Sr3Lu2O5Te (space group P4/mmm), on the lattice of Sr3Sc2O5Te by HSE06 hybrid DFT → computed direct band gap 3.211 eV, elastic tensor component C11 124.2 GPa, elastic tensor component C12 222.2 GPa, elastic tensor component C13 82.69 GPa, elastic tensor component C33 130.9 GPa, elastic tensor component C44 38.15 GPa
Cs2LuScS4 (space group No. 166) by r2SCAN meta-GGA → computed direct band gap 2.807 eV
CaBeAsH (space group No. 156) by HSE06 hybrid DFT → computed direct band gap 3.058 eV, arithmetic mean of the Voigt and Reuss shear moduli 55.11 GPa, Young's modulus (Voigt–Reuss–Hill average) 129.9 GPa, elastic tensor component C11 169.9 GPa, elastic tensor component C12 39.69 GPa, elastic tensor component C13 25.47 GPa
BeMg3S2Se2 (space group R3m), -0.75% biaxial strain in the (10-10) plane by rSCAN → computed direct band gap 3.114 eV
C10H14O4Pt (space group No. 2), ε_biax = -0.5% in the (001) plane by r2SCAN0 → computed direct band gap 4.564 eV
C18H14O2Se2 (space group No. 2) by PBEsol+D3(BJ) → computed direct band gap 1.017 eV
rock-salt cadmium monoxide, ε_biax = +2% in the (001) plane by HSE06 hybrid DFT (remark: doubtful) → computed direct band gap 2.109 eV [observed: unstrained CdO (Fm-3m): smallest direct gap 2.28 eV (100 K, thermoreflectance)]
boron monoselenide (space group No. 164) by revM11 → computed direct band gap 8.680 eV, median optical transition energy 12.14 eV
SrHfSb2O8 (space group No. 164) by r2SCAN meta-GGA → computed direct band gap 2.957 eV
Bi2SbS2 (space group C2/m), +3% biaxial strain in the (001) plane by HSE06 hybrid DFT → computed direct band gap 0.894 eV, E_strain 6.731 meV per atom, mean in-plane stress (negative in compression) 1.334 GPa
α-PbO2-type germanium(IV) oxide (space group No. 60) by HSE06 hybrid DFT → computed direct band gap 4.064 eV, arithmetic mean of the Voigt and Reuss shear moduli 149.6 GPa, Young's modulus (Voigt–Reuss–Hill average) 378.2 GPa, Hill-averaged Poisson ratio 0.264, longitudinal wave speed cL in a polycrystal 8.556 km/s, polycrystalline transverse sound velocity 4.845 km/s [observed: GeO2 (amorphous): Poisson's ratio 0.214 (glass), longitudinal speed of sound 3.61 km/s (290 K); GeO2 (amorphous, vitreous): Young's modulus 45 GPa (77 K); GeO2 (rutile structure, P42/mnm): shear modulus 150.8 GPa (298 K, isotropic average); GeO2 (rutile, P42/mnm): band gap 4.68 eV, transverse speed of sound 4.902 km/s (293 K, Hill average of single-crystal elastic constants, ultrasonic pulse)]
magnesium antimonate (space group No. 113), with the lattice vectors of MgBi2O6 by HSE06 hybrid DFT → computed direct band gap 1.204 eV [observed: unstrained MgSb2O6 (P42/mnm): optical gap 4.05 eV (the middle of three measurements from 3.86 to 4.3 eV, at an unstated temperature)]
NaCdF3 (space group No. 221) by DFT (PBEsol) → computed direct band gap 4.370 eV
monoclinic lanthanum orthotantalate (space group No. 14) by MS0 → computed direct band gap 3.919 eV
lanthanum yttriate (space group No. 74), ε_biax = +1% in the (100) plane by HSE06 hybrid DFT → computed direct band gap 5.124 eV, reciprocal of the direction-averaged inverse hole effective mass 1.109 m₀, E_strain 2.450 meV per atom, mean in-plane stress (negative in compression) 2.724 GPa
YTaN2O (space group No. 99) by HSE12 → computed direct band gap 2.929 eV [observed: YTaN2O (alloy, Pnma): band gap 2.1 eV (diffuse reflectance)]